Calculated properties

pyrochlore Lu2Hf2O7 (space group Fd-3m)
functional: PBEsol
ν (Hill average): 0.273
polycrystalline P-wave velocity: 5.624 km s⁻¹
transverse elastic wave velocity in the polycrystal: 3.144 km s⁻¹
θD^el: 448.9 K

Hf2 N4 Si1 (space group Fd-3m), fixed Ge2SiN4 cell
functional: r2SCAN
ν (Hill average): 0.362
polycrystalline P-wave velocity: 8.320 km s⁻¹
transverse elastic wave velocity in the polycrystal: 3.868 km s⁻¹
θD^el: 615.4 K

silver sulfide (space group Pn-3m)
functional: PBE
ν (Hill average): 0.488

Ba1 Ca1 O6 Ti2 (space group Fm-3m)
functional: PBEsol
ν (Hill average): 0.243
polycrystalline P-wave velocity: 8.123 km s⁻¹
transverse elastic wave velocity in the polycrystal: 4.735 km s⁻¹
θD^el: 683.8 K

Cd3 S4 Zn1 (space group P-43m)
functional: LDA
ν (Hill average): 0.368
polycrystalline P-wave velocity: 4.561 km s⁻¹
transverse elastic wave velocity in the polycrystal: 2.085 km s⁻¹
θD^el: 247.1 K

Li3As (space group Fm-3m)
functional: r2SCAN+D3(BJ)
ν (Hill average): 0.156
polycrystalline P-wave velocity: 5.757 km s⁻¹
transverse elastic wave velocity in the polycrystal: 3.675 km s⁻¹
θD^el: 500.7 K

Sn (space group Pm-3m)
functional: PBE
ν (Hill average): 0.368
experimental value: Sn (I41/amd): Poisson's ratio 0.34 (polycrystal, rolled)

zincblende indium phosphide
functional: PBEsol
ν (Hill average): 0.293
empirically estimated Vickers hardness: 4.873 GPa
polycrystalline P-wave velocity: 4.801 km s⁻¹
transverse elastic wave velocity in the polycrystal: 2.599 km s⁻¹
θD^el: 294.0 K
experimental value: Poisson's ratio 0.36, microindentation hardness 4.1 GPa, longitudinal speed of sound 5.13 km/s, transverse speed of sound 3.103 km/s (zincblende, 300 K, one of two shear modes), Debye temperature 420 K (zincblende, 273 K, calorimetric)

Si7C (space group P-43m)
functional: GFN1-xTB (tight binding)
ν (Hill average): 0.288
empirically estimated Vickers hardness: 7.889 GPa
polycrystalline P-wave velocity: 8.751 km s⁻¹
transverse elastic wave velocity in the polycrystal: 4.774 km s⁻¹
θD^el: 595.2 K

perovskite potassium magnesium fluoride (space group Pm-3m)
functional: LDA
ν (Hill average): 0.247
polycrystalline P-wave velocity: 7.034 km s⁻¹
transverse elastic wave velocity in the polycrystal: 4.077 km s⁻¹
θD^el: 588.6 K
experimental value: Poisson's ratio 0.233 (perovskite, single crystal, 293 K, Hill average of single-crystal constants, ultrasonic pulse), longitudinal speed of sound 6.669 km/s (perovskite, single crystal, 293 K, Hill average of single-crystal constants, ultrasonic pulse), transverse speed of sound 3.934 km/s (cubic perovskite, 293 K, Hill average of single-crystal elastic constants, ultrasonic pulse), Debye temperature 556.5 K (cubic perovskite, 293 K, from elastic constants, from room-temperature elastic constants, Hill average, ultrasonic pulse)

zirconium nitride fluoride (space group F-43m)
functional: r2SCAN
ν (Hill average): 0.343
polycrystalline P-wave velocity: 7.332 km s⁻¹
transverse elastic wave velocity in the polycrystal: 3.582 km s⁻¹
θD^el: 529.4 K

Al4 Ca1 Mg1 O8 (space group F-43m)
functional: PBEsol
ν (Hill average): 0.334
polycrystalline P-wave velocity: 8.758 km s⁻¹
transverse elastic wave velocity in the polycrystal: 4.372 km s⁻¹
θD^el: 673.8 K

ScGaO3 (space group Pm-3m)
functional: revPBE
ν (Hill average): 0.401

aluminum phosphide (space group Pa-3), fixed AlAs cell
functional: r2SCAN+D3(BJ)
ν (Hill average): 0.128
polycrystalline P-wave velocity: 7.322 km s⁻¹
transverse elastic wave velocity in the polycrystal: 4.782 km s⁻¹
θD^el: 567.4 K
experimental value: unstrained AlP (F-43m): Debye temperature 687 K (300 K)

Au2 Pb1 (space group Fd-3m)
functional: PBEsol
ν (Hill average): 0.399
polycrystalline P-wave velocity: 2.939 km s⁻¹
transverse elastic wave velocity in the polycrystal: 1.203 km s⁻¹
θD^el: 146.6 K
experimental value: Au2 Pb1 (Pbcn): Debye temperature 140 K (from the low-temperature heat capacity, on a single crystal)

cubic lanthanum aluminate
functional: r2SCAN
ν (Hill average): 0.230
polycrystalline P-wave velocity: 7.817 km s⁻¹
transverse elastic wave velocity in the polycrystal: 4.628 km s⁻¹
θD^el: 689.7 K